Calculated properties

| Formula | Space group | Case | Method | Result | lab value |
|---|---|---|---|---|---|
| Cu2IBr | P-4m2 | - | HSE06 | theoretical minimum direct band gap 2.35 eV | - |
| Si2H6S | Pnn2 | - | r²SCAN+rVV10 | cell volume per atom 13 Å^3/atom | Si2H6S (Pbcn): volume 14.48 Å³/atom (diffraction) |
| H4HfV2 | I4_1/a | - | PBE | cell volume per atom 8 Å^3/atom | - |
| LuMnGa | P-62m | - | r2SCAN | magnetization M 0.0 μB per atom | - |
| Cl3FeOPd | C2/m | - | r²SCAN+U+rVV10 | magnetization M 0.0 μB per atom | - |
| InPt4Sm | F-43m | - | r2SCAN | ρ 15.68 g/cm^3; ΔE vs. competing phases -7 meV atom⁻¹; density of states at the Fermi energy 0.55 per eV per atom | - |
| Cr3Sb3TeZn | P3m1 | - | r2SCAN | magnetization M 0.0 μB per atom | - |
| UMo4Ir15 | R-3m | - | r2SCAN | cell volume per atom 15 Å^3/atom | - |
| Ba2CdO2S | P63mc | - | r2SCAN | ρ 5.37 g/cm^3; ΔE vs. competing phases 29 meV atom⁻¹; cohesive energy per atom 4.45 eV atom⁻¹ | - |
| Cs2LiP | P6_3/mmc | - | HSE06 | theoretical band gap E_g 0.9 eV | - |
| Cd2Cs5Tl11 | Amm2 | - | r2SCAN | E_f -0.2 eV atom⁻¹ | - |
| KLaO4V | P4/nmm | double counting: following, kelvin: 1200 | PBEsol+DMFT at 1200 K, paramagnetic | DMFT bandgap E_g in the PM phase 0.0 eV; max. long-lived local moment m_z (DMFT, PM phase) 1.0 μB; maximum instantaneous local moment along a single axis (DMFT) 1.57 μB | - |
| Al4Nb3Ni9 | Pm-3m | - | PBE | theoretical band gap E_g 0.0 eV | - |
| cesium tetraiodoferrate(III) | Pnma | - | r²SCAN+U+rVV10 | minimum zone-centre optical phonon frequency over the two magnetic orderings -13 1/cm | - |
| O6Ra2WZn | R-3m | - | r2SCAN | ρ 9.11 g/cm^3; ΔE vs. competing phases 8 meV atom⁻¹; cohesive energy per atom 5.55 eV atom⁻¹ | - |
| Ba3Hf2O7 | I4/mmm | - | HSE06+D3 | theoretical band gap E_g 5.2 eV | - |
| CCrGeMn | P6_3mc | - | PBE | cell volume per atom 11 Å^3/atom | - |
| BiLiSr | Pnma | - | r²SCAN+rVV10 | ρ 5.88 g/cm^3; ΔE vs. competing phases -91 meV atom⁻¹; cohesive energy per atom 3.05 eV atom⁻¹ | - |
| Ca(OH)2·H2O | Pm | - | r2SCAN | ρ 2.20 g/cm^3; ΔE vs. competing phases 32 meV atom⁻¹; cohesive energy per atom 4.11 eV atom⁻¹ | - |
| AgBiCa | Pnma | - | r²SCAN+rVV10 | bulk modulus B 52 GPa | - |
| calcium | I4/mmm | - | r2SCAN | E_f 0.0 eV atom⁻¹ | - |
| rhombohedral cuprous ferrite | - | - | r²SCANh | magnetization M 0.0 μB per atom | saturation moment per atom 1.25 μB (delafossite, rhombohedral, powder, in a saturating field, 8 K, pulsed-field magnetization) |
| CoCs4S4 | P-42_1c | - | r2SCAN | E_f -1.0 eV atom⁻¹ | - |
| RbSrBi | P4/nmm | - | HSE06 | theoretical band gap E_g 1.3 eV | - |
| As5Mg6Se5Zr4 | P-3m1 | - | LDA | E_f -1.2 eV atom⁻¹ | - |
| FeSi-type GaPd | - | - | the RPA on formation and cohesion (on PBEsol's orbitals) | RPA energy of formation ΔE_f -0.73 eV atom⁻¹; E_coh (RPA) 3.82 eV atom⁻¹ | formation enthalpy -143.2 kJ/mol (powder, direct synthesis calorimetry) |
| Mn2ScRuO6 | R3 | - | r²SCAN+U | ρ 5.25 g/cm^3 | - |
| α-beryllium sulfate | - | - | r2SCAN | cell volume per atom 12 Å^3/atom | volume 11.59 Å³/atom (diffraction) |
| K5As2O4(N3)3 | P1 | - | r²SCAN+rVV10 | magnetization M 0.0 μB per atom | - |
| 1T-vanadium(II) chloride | - | - | r²SCAN+U+rVV10 | E_f -1.6 eV atom⁻¹ | formation enthalpy -452 kJ/mol (298 K) |
| Pb2FeVO6 | I4mm | - | r²SCAN+U | E_f -1.8 eV atom⁻¹ | - |
| Br7Nb3S | P3m1 | - | r²SCAN+rVV10 | E_f -1.2 eV atom⁻¹ | - |